DFT results

SbAgSn2Al2 (P-6m2), at 1.5 GPa | LDA (remark: doubtful) | density of states within about 0.2 eV of the Fermi level: 0.341 states/eV per atom
WPt (P4/mmm), -4.5% uniaxial strain along [110] | EAM (force field) | energy relative to the unstrained cell: -2.683 meV/atom | uniaxial stress, positive in tension: 1.641 GPa
In2GaBi3 (P3m1) | PBE | calculated band gap: 0.00 eV
BiSb3SeTe5 (Cm), (100)-plane biaxial strain: -1.2% | MACE-MPA-0+D3(BJ) (machine-learned potential) | energy relative to the unstrained cell: 1.624 meV/atom | mean in-plane stress, positive in tension: -0.705 GPa
MnSi (F-43m) | optB88-vdW (remark: doubtful: it includes the strain energy of another functional's geometry) | formation energy: 0.71 eV per atom; vs experiment: MnSi (P213): formation enthalpy = -0.314 eV/atom (298 K)
B2 CsCl | LDA | volume: 31.1 Å³ per atom; vs experiment: volume = 35.04 Å³/atom (diffraction)
calcite-type InBO3, (0001)-plane biaxial strain: -0.5% | PBEsol | lowest optical phonon at the zone centre (negative if imaginary): 147.1 cm⁻¹ | mean electronic relative permittivity: 3.677 | long-wavelength refractive index (mean over directions): 1.917 | birefringence (extraordinary less ordinary index): -0.127; vs experiment: unstrained InBO3 (R-3c): refractive index = 1.8782 (at 589.3 nm, in the basal plane, minimum-deviation prism)
InGa2As3 (C2221) | HSE06@PBE | calculated band gap: 0.80 eV